Computed values

Cu2La2S5 (space group P42/m, no. 84) was studied in HSE06 hybrid DFT, where its electronic density of states near the Fermi level (within about 0.4 eV) equals 0.263 states/eV per atom.
sodium uranate(V) (space group Pm-3m, no. 221) was studied in TM, where its volume equals 16 A^3/atom. When NaUO3 (Pnma) is measured, the volume is 14.14 Å³/atom (diffraction).
Within PET-OMat-S (machine-learned potential), Ga2Al4As3N3 (space group P3m1) is found to have a volume of 16 A^3/atom.
Mg4HgS5 (space group I-4, no. 82) was studied in DFT (PBEsol), where its reciprocal of the direction-averaged inverse hole effective mass equals 0.630 m₀ and its median optical transition energy equals 6.232 eV.
Within r2SCAN meta-GGA, Al3Ni4MgCa2 (space group P-4m2, no. 115) is found to have a volume of 17 A^3/atom.
ZnCd7S6Se2 (space group P3m1, no. 156) was studied in SevenNet-0 (machine-learned potential), where its second-order elastic constant C44 equals 9.01 GPa, its isotropic Poisson ratio (VRH) equals 0.387, its longitudinal sound speed in the polycrystalline material equals 3.745 km s⁻¹, its shear sound speed (polycrystalline) equals 1.610 km s⁻¹ and its Debye temperature from elastic constants equals 181.9 K.
scandium oxide (space group R-3c, no. 167) was studied in DFT (PBEsol), where its volume equals 12 A^3/atom. Measurements on Sc2O3 (Ia-3) find a volume of 11.92 Å³/atom (diffraction).
Within HSE06+D3(BJ), Cu2TeBr6 (space group R-3, no. 148) is found to have a calculated VBM–CBM gap of 2.4 eV.
Within MACE-MPA-0 (machine-learned potential), Co3U2Si (space group P63/mmc, no. 194) (+1.2% biaxial strain in the (0001) plane) is found to have a volume of 14 A^3/atom.
PtLi7 (space group Fm-3m) was studied in optB88-vdW, where its calculated VBM–CBM gap equals 0.0 eV.
Sc3Ti3FeBiSb (space group P-6) was studied in r2SCAN meta-GGA, where its volume equals 21 A^3/atom.
Within r2SCAN+D3(BJ), C14H18Br2N2Pd (space group P-1) (at 4 GPa) is found to have a volume of 8 A^3/atom. Measurements on C14H18Br2N2Pd (P-1) at ambient pressure find a volume of 10.39 Å³/atom (100 K, diffraction).
VLuPO (space group Pmma, no. 51) (+2% biaxial strain in the (100) plane) was studied in r2SCAN meta-GGA, where its magnetic moment equals 0.0 μB/atom.
SnCdK2I6 (space group R3, no. 146) was studied in r2SCAN meta-GGA, where its second-order elastic constant C13 equals 14.38 GPa, its second-order elastic constant C33 equals 20.91 GPa, its second-order elastic constant C44 equals 5.39 GPa, its isotropic Poisson ratio (VRH) equals 0.375, its longitudinal sound speed in the polycrystalline material equals 2.472 km s⁻¹ and its shear sound speed (polycrystalline) equals 1.105 km s⁻¹.
Within DFT (PBEsol), Ni2Nb3 (space group P63/mmc, no. 194) (+1.12% shear strain between [11-20] and [0001]) is found to have an electronic density of states near the Fermi level (within about 0.2 eV) of 1.258 states/eV per atom, an E_strained − E_unstrained of 0.466 meV atom⁻¹ and a shear stress component of 0.818 GPa.
Within HSE06 hybrid DFT, Zn3Pb2S5 (space group R3m, no. 160) is found to have a calculated smallest direct gap of 1.820 eV.
vacancy-ordered double perovskite cesium hexachlorostannate was studied in AM05, where its isotropic Poisson ratio (VRH) equals 0.262, its longitudinal sound speed in the polycrystalline material equals 2.152 km s⁻¹, its shear sound speed (polycrystalline) equals 1.223 km s⁻¹ and its Debye temperature from elastic constants equals 125.2 K.
Ti2LaBaN5 (space group P4/mmm, no. 123) (+0.5% uniaxial strain along [001]) was studied in r2SCAN meta-GGA, where its lattice parameter along the a axis equals 3.972 Å, its c-axis lattice parameter equals 8.181 Å, its ρ_calc equals 5.687 g/cm3, its mean nearest-neighbour distance equals 2.148 Å, its shortest N nearest-neighbour distance equals 1.909 Å and its maximum first-shell N–neighbour separation r_max equals 2.047 Å.
AlGeNO2 (space group Imma, no. 74) was studied in TM, where its calculated VBM–CBM gap equals 0.0 eV.
Within r2SCAN meta-GGA, Ba5Sb2OSe (space group P4/mmm, no. 123) is found to have a second-order elastic constant C33 of 68.77 GPa, a second-order elastic constant C44 of 18.79 GPa, an isotropic Poisson ratio (VRH) of 0.251, a longitudinal sound speed in the polycrystalline material of 3.606 km s⁻¹, a shear sound speed (polycrystalline) of 2.080 km s⁻¹ and a Debye temperature from elastic constants of 205.7 K.
Within DFT (PBEsol), Ti2Mn2Ir2GaAl (space group P-4m2) (on the lattice of Ti2Mn2Co2GaAl) is found to have a mean nearest-neighbour distance of 2.499 Å and an average distance from the Ir site to its 8 nearest neighbors of 2.504 Å.
SnZnCl6 (space group R-3, no. 148) (-1.5% biaxial strain in the (0001) plane) was studied in DSH, where its calculated smallest direct gap equals 4.171 eV.
Within r2SCAN meta-GGA, In2Cu2MgS5 (space group Cm, no. 8) is found to have a ρ_calc of 4.152 g/cm3 and a mean nearest-neighbour distance of 2.347 Å.
Within SCAN+rVV10, Al3Ga4P3Sb4 (space group R3m, no. 160) is found to have a calculated VBM–CBM gap of 0.0 eV.
Sn2ScLa2 (space group Immm, no. 71) was studied in AM05, where its electronic density of states near the Fermi level (within about 0.2 eV) equals 0.994 states/eV per atom.
Within r2SCAN meta-GGA, PtPdSi2 (space group P4mm, no. 99) (+1% uniaxial strain along [100]) is found to have an electronic density of states near the Fermi level (within about 0.2 eV) of 0.181 states/eV per atom, an average electron speed at the Fermi level of 7.634 10⁵ m/s, an E_strained − E_unstrained of 0.535 meV atom⁻¹ and a uniaxial tensile stress (negative in compression) of 1.078 GPa.
Within DFT (PBEsol), Pb3BaLiB3N6 (space group R-3m, no. 166) is found to have a me* of 0.42 m₀.
Within PET-OMat-S (machine-learned potential), PtRh2ScB (space group P4/mmm, no. 123) (remark: without LO-TO splitting) is found to have a top zone-centre optical mode of 610 1/cm.
CuTa9 (space group Cmmm, no. 65) (at 4.5 GPa) was studied in DFT (PBEsol), where its electronic density of states near the Fermi level (within about 0.2 eV) equals 1.157 states/eV per atom.
Within r2SCAN meta-GGA, RhSrBaGe (space group R3m, no. 160) (-2% biaxial strain in the (0001) plane) is found to have a volume of 34 A^3/atom.
Within DFT (PBEsol), Pt3Zr3Ge2Si (space group P-62m, no. 189) is found to have a volume of 17 A^3/atom.
Ru3Ti5 (space group Im-3m, no. 229) was studied in r2SCAN meta-GGA, where its volume equals 15 A^3/atom.